Computed values

Compound; Space group; Method; Computed band gap [eV]; experimental value
Ag2O3; Fdd2; HSE06 hybrid DFT; 1.75; -
PdTa2Se6; C2/m, no. 12; optB86b-vdW; 0.00; band gap = 0 eV (a metal, no gap)